Calculated properties

compound; symmetry; case; experiment; method; V/N [Å^3/atom]
perovskite PrCoO3; Pnma; spin polarisation off; PrCoO3 (Pnma): volume 10.89 Å³/atom (diffraction); r²SCAN; 10.9
LiPtGa2; Fm-3m; -; volume 13.87 Å³/atom (diffraction); r²SCAN; 14.2
LiInSiTe4; I-4; -; -; r²SCAN+rVV10; 31.8
purple plague (AuAl2); Fm-3m; -; volume 18.00 Å³/atom (diffraction); LDA; 17.6
Ga2S3; Cm; -; Ga2S3 (Cc): volume 21.34 Å³/atom (294 K, diffraction); r²SCAN; 22.4
NaBeF3; R3; -; -; r²SCAN+rVV10; 12.1
Mn2ZnAs2; Cm; -; Mn2ZnAs2 (P-3m1): volume 19.13 Å³/atom (diffraction); r²SCAN; 19.0
HgPSeS2; P-1; -; -; rev-vdW-DF2; 23.8
Hg2Sb4O5Br4; C2/c; -; -; r²SCAN; 26.2
Mg2Rh2AgCd; P-3m1; -; -; PBE; 16.5
Li2Hg2Te3; Imm2; -; -; r²SCAN; 30.2
AgPbMgF7; Imma; -; -; r²SCAN; 16.1
RbPd4Ge3; P4/mmm; -; -; r²SCAN; 21.0
Na2MgSnTe4; Pmn2_1; -; -; r²SCAN+rVV10; 37.5
SnF2; P-42_1m; -; SnF2 (P212121): volume 18.11 Å³/atom (diffraction); r²SCAN; 22.2
Hf3N2S; P6_3/mmc; -; -; r²SCAN+rVV10; 13.2
PbS; I4/m; -; PbS (Fm-3m): volume 26.06 Å³/atom (250 K, diffraction); r²SCAN; 28.8
NaBI4; Cmcm; -; -; r²SCAN+rVV10; 36.9
LuPt2Zn3; P6/mmm; -; -; r²SCAN; 16.6
Ba2NiO3; Immm; -; -; r²SCAN; 16.5
TlBiSF2; P3m1; -; -; r²SCAN+rVV10; 21.6
LiZnGa; Imm2; -; -; PBEsol; 14.6
LiRh2Sn; Fm-3m; -; -; PBE; 14.9
Zn2GeS4; I-4; -; -; r²SCAN; 20.7